DFT results

| Formula | Symmetry | Case | experimental value | Method | Remark | Result |
|---|---|---|---|---|---|---|
| CdTeMoO6 | P-421m | isolated sheet, layer number N = 1 | - | PBEsol | - | electron affinity 4.93 eV |
| W14TaMo | I-42m | - | - | r2SCAN | - | density of states within about 0.4 eV of the Fermi level 0.388 states/eV per atom; energy of mixing from W7Mo and W7Ta in the P-4m2 structure -6.102 meV/atom |
| TaN | - | slab cut parallel to the (11-20) plane, ~10 Å thick, outermost Ta replaced by W | - | HSE06 | - | theoretical band gap 0.00 eV |
| Hf3ZrC4 | Pmmm | neutral V_C (site 1 of 3), pure-element reservoirs, 32-atom supercell | - | PET-OMAD-S (machine-learned potential) | - | formation energy 1.43 eV |
| body-centered tetragonal In | - | - | density 7.3 g/cm³ (face-centred tetragonal, 293.2 K) | PBEsol | - | density 7.484 g/cm³; mean distance to the nearest neighbour 3.276 Å |
| TlAlSSe | R3m | (11-20) facet, 7.3 Å thick | - | PBE | doubtful: it includes the strain energy of another functional's geometry | surface energy -0.07 J/m² |
| NbSiC2 | R3m | - | - | PBE | - | lowest optical phonon at the zone centre (negative if imaginary) 141.8 cm⁻¹ |
| Hf3Zr2S10 | C2/m | sheet, 1 layer | - | HSE06@PBE | - | theoretical smallest direct gap 2.249 eV |
| In4TeS3 | - | isolated sheet | - | LDA | doubtful: it includes the strain energy of another functional's geometry | energy of mixing from InS and InTe as such sheets 6.685 meV/atom |
| MgZnSe2 | R3m | - | - | SevenNet-l3i5+D3(BJ) (machine-learned potential) | - | volume 24.3 Å³ per atom |
| AuCuAl4 | I422 | neutral Cu_Al, 24-atom simulation cell | - | PBEsol | - | mean outward shift of the defect site's first shell of neighbours 0.008 Å; largest shift of a host atom 0.170 Å |
| Sr2TiMoO6 | I4/m | neutral V_O (site 1 of 2), 30-atom simulation cell | - | PBEsol | - | mean outward shift of the defect site's first shell of neighbours 0.008 Å; largest shift of a host atom 0.088 Å |
| GeBi2Te4 | R-3m | - | - | LDA | - | electron effective mass 0.11 electron masses |
| Cs6InAs3 | P21/m | (010) surface, 12.9 Å film | - | PBE | - | ionization energy 1.86 eV |
| rock-salt RbI | Fm-3m | neutral Cu interstitial, 32-atom cell | - | PBE | - | largest shift of a host atom 0.145 Å |
| ThO2 | I4/mmm | Cl_O, -2% biaxial strain in the (001) plane, 1/16 doping | undoped ThO2 (fluorite (cubic), Fm-3m): band gap 5.4 eV (single crystal, spectroscopic ellipsometry) | r2SCAN+D3(BJ)-ATM | - | theoretical widest gap near the Fermi level 4.432 eV; theoretical gap between filled and empty levels 0.000 eV |
| MgSn2O3 | Cmme | sheet, 1 layer | - | r2SCAN+D3(BJ) | - | ionization energy 5.08 eV |
| ZrTe5 | Cmcm | - | - | LDA | - | theoretical gap between filled and empty levels 0.000 eV |
| TiSiO4 | Cmmm | - | - | PBE | - | hole mass (harmonic mean over directions) 1.896 m_e; shear modulus (Hill average) 145.3 GPa; Young's modulus (Hill average) 362.9 GPa; Poisson's ratio (Hill average) 0.249; longitudinal speed of sound in a polycrystal 10.22 km/s |
| PdNi2 | C2/c | (001) facet, 8.4 Å thick | - | PBEsol | - | work function 5.19 eV |
| epsilon-FeSi | - | neutral Si_Fe, 32-atom simulation cell | - | r2SCAN | doubtful: the moment doesn't fit the electron count, so bands are partly filled on this k-mesh | net spin moment of the cell 10.39 μB; largest spin moment on one atom 1.387 μB |
| Si4GeC3 | P-43m | P_Ge, 1 out of 4 | - | PBE | doubtful: it includes the strain energy of another functional's geometry | substitution energy -2.55 eV |
| In3AlGa2S3Se3 | Cm | isolated sheet, 2L | - | PBE+D3(BJ) | doubtful | ionization energy 5.04 eV |
| TiMoS2Se2 | P3m1 | - | - | RPBE | - | density of states within about 0.4 eV of the Fermi level 0.281 states/eV per atom |
| GeSb2SeTe3 | R3m | neutral V_Ge, 28-atom simulation cell | - | rev-vdW-DF2 | - | mean outward shift of the defect site's first shell of neighbours -0.047 Å; largest shift of a host atom 0.211 Å |
| IrFe2Ni | P4/mmm | - | - | r2SCAN | - | largest spin moment on one atom 3.141 μB |
| Si3GeO8 | P3 | - | - | PBE | - | formation energy -2.47 eV per atom |
| Fe3Ni | Cmmm | (010) facet, 3.9 Å thick | - | PBEsol | - | mean distance to the nearest neighbour 2.375 Å; distance between the film's outermost nuclei 1.914 Å; shortest distance between two atoms 2.327 Å |
| Mn2AlB2 MAB phase | - | Br_B, 1 out of 10 | - | PBE | - | lattice constant a 2.912 Å; lattice constant b 12.44 Å; lattice constant c 2.836 Å; mean distance from the doped site to its 2 nearest neighbours 2.213 Å; change in volume per atom 13.41 % |
| Mg5ZnO6 | C2/m | (100) facet, 19.2 Å thick | - | PBE | - | surface energy 0.87 J/m² |
| Bi4Sn3GeO14 | R-3m | - | - | PBE | - | hole mass (harmonic mean over directions) 2.491 m_e |
| W | Im-3m | - | volume 15.85 Å³/atom (298 K, diffraction) | LDA | - | volume 15.5 Å³ per atom |